Simulation summary

With hybrid DFT (HSE06), we obtain for NbSn3S7Se in R3m a density of states N(E) averaged over approximately EF ± 0.4 eV of 0.239 states/eV per atom.

Calculations on Ti5Mo4Ni in P4/mmm with EAM (force field) yield a stiffness matrix element C44 of 94.09 GPa, a VRH Poisson's ratio of 0.298, a longitudinal wave velocity of the polycrystalline aggregate of 6.082 km s⁻¹, a transverse wave speed cT in a polycrystalline solid of 3.261 km s⁻¹ and a θD^el of 429.9 K.

Calculations on Fe2Ga2O5 in P-3m1 (spins ferromagnetic) with DFT (LDA) yield a magnetic moment of 0.91 μB/atom.

With hybrid DFT (HSE06), we obtain for Pb2HfNbSe6 in #123 a theoretical bandgap energy of 0.00 eV.

With HSE06+D3(BJ), we obtain for Pb4H6Cl10Si4 in #2 (under 3 GPa) a theoretical bandgap energy of 2.40 eV.

With DFT (r2SCAN), we obtain for MgZnSe2 in P3m1 (+4.5% uniaxial strain along [0001], other dimensions held) a CBM effective mass of 0.16 m0.

Calculations on Ir2Pd2CoNi3Si4 in #42 ([010]–[100] shear strain: +2.25%) with hybrid DFT (HSE06) yield a theoretical bandgap energy of 0.00 eV.

With DFT (PBEsol), we obtain for SnGe2SiO8 in Cmmm a volume of 9.7 Å3/atom.

Calculations on CuAu-type InGaP2 with SevenNet-l3i5 (machine-learned potential) yield a bulk modulus B of 62 GPa.

Calculations on ZnN6 in #5 (-3% biaxial strain parallel to (001)) with AM05 yield an orientationally averaged effective hole mass (harmonic average) of 1.862 m0.

With DFT (PBEsol), we obtain for cuprous chromite in #194 (+1.5% biaxial strain parallel to (0001)) a highest spin magnetic moment among all atomic sites of 2.833 μ_B, an E_MCA (positive: easy axis, negative: easy plane) of 0.015 meV per atom, a MAE per unit volume (positive for easy-axis anisotropy) of 0.226 MJ/m³, an element-resolved orbital moment for the most magnetic element of -0.031 μ_B, an E_strain of 3.410 meV per atom and an average in-plane normal stress (+ tensile, − compressive) of 3.628 GPa. Measurements on unstrained CuCrO2 (R-3m) find an ordered moment of 2.8 μB (single crystal, for Cr, 5 K, neutron diffraction).

With DFT (LDA), we obtain for FeCo2Ni in #119 (+1.6% biaxial strain parallel to (001)) an element-resolved orbital moment for the most magnetic element of 0.055 μ_B, an E_strain of 3.943 meV per atom and an average in-plane normal stress (+ tensile, − compressive) of 4.056 GPa.

With hybrid DFT (HSE06), we obtain for AgCd2AlSe4 in Amm2 (remark: doubtful: it includes the strain energy of another functional's geometry) an energy difference ΔE with respect to the I-42m ordered configuration of 94.16 meV per atom.

With MACE-MPA-0 (machine-learned potential), we obtain for Sr3HfSnO7 in I4mm a volume of 14.8 Å3/atom.

With DFT (PBEsol), we obtain for AgCu2In5 in #8 (-2.4% biaxial strain parallel to (001)) an average in-plane normal stress (+ tensile, − compressive) of -1.756 GPa.

With hybrid DFT (HSE06), we obtain for InGa3P2Sb2 in #35 (P1 ordering) (remark: doubtful: it includes the strain energy of another functional's geometry) an energy difference ΔE with respect to the Cmm2 ordered configuration of -0.015 meV per atom.

Calculations on CdI3 in #5 (+2.4% biaxial strain parallel to (100)) with DFT (r2SCAN) yield a cell parameter a of 13.14 Å, a lattice constant b of 7.097 Å, a unit-cell edge length c of 9.537 Å, a crystallographic density Dx of 4.300 g/cc, a mean nearest-neighbor separation of 2.839 Å and a distance from iodine to the closest atom in its first coordination shell of 2.821 Å.

Calculations on CuAlSnSe4 in #74 with MS2 yield a theoretical Eg^dir of 0.480 eV.

Calculations on CH6N3O4Re in #2 (under 4 GPa) with DD-RSH-CAM+SOC yield a theoretical bandgap energy of 6.18 eV.

With hybrid DFT (HSE06), we obtain for SbAs3Te6 in #11 (+1.2% biaxial strain parallel to (001)) a theoretical Eg^dir of 0.851 eV, an E_strain of 1.160 meV per atom and an average in-plane normal stress (+ tensile, − compressive) of 0.494 GPa.

Calculations on Mg4BC in #164 (ordered, space group P-3m1, 100% unlike pairs) with TM yield a volume of 14.5 Å3/atom.

Calculations on GaSCl in P21/m with PET-MAD-S 1.6+D3(BJ) (machine-learned potential) yield an E_f of -1.11 eV atom⁻¹.

Calculations on HfOSe in P4/nmm with hybrid DFT (HSE06) yield a cell parameter a of 3.612 Å, a unit-cell edge length c of 6.640 Å, a crystallographic density Dx of 10.48 g/cc, a mean nearest-neighbor separation of 2.397 Å, a distance from selenium to the closest atom in its first coordination shell of 2.837 Å and a distance from Se to its farthest first-shell neighbor of 3.091 Å.

With PET-MAD-S 1.6 (machine-learned potential), we obtain for Fr2AgBr6 in #225 a lowest zone-centre optic mode frequency (negative when imaginary) of 15.11 cm⁻¹.

With DFT (LDA), we obtain for RbKCu2F6 in I422 (at 4 GPa) a density of states N(E) averaged over approximately EF ± 0.2 eV of 0.177 states/eV per atom, a spin polarization P close to the Fermi level of -93.84 % and a highest spin magnetic moment among all atomic sites of 0.717 μ_B.

Calculations on α-iron with OFR2 yield a volume of 10.9 Å3/atom. In the lab, it shows a volume of 11.73 Å³/atom (diffraction).

Calculations on zinc metatitanate in #140 with vdW-DF-C09 (remark: doubtful) yield an orientationally averaged effective hole mass (harmonic average) of 0.600 m0.

With WC, we obtain for VPd3 in Pm-3m (+1% biaxial strain in the (001) plane, other dimensions held) a density of states N(E) averaged over approximately EF ± 0.2 eV of 1.236 states/eV per atom, a spin polarization P close to the Fermi level of 87.80 % and a highest spin magnetic moment among all atomic sites of 1.380 μ_B.

Calculations on PbCa2CuSi2O8 in P-3m1 with DFT (r2SCAN) yield an E_f of -2.53 eV atom⁻¹.

With DFT (r2SCAN), we obtain for SrPd5Ge2 in Immm (+3.6% biaxial strain in the (001) plane) a density of states N(E) averaged over approximately EF ± 0.2 eV of 0.425 states/eV per atom, an E_strain of 23.96 meV per atom and an average in-plane normal stress (+ tensile, − compressive) of 5.794 GPa.

With DFT (r2SCAN), we obtain for CuMnO2 in #2 (+1% strain applied along the [100] axis) a magnetic moment of 0.00 μB/atom.

Calculations on CoCu2In3 in #164 with DFT (r2SCAN) yield a bulk modulus B of 115 GPa.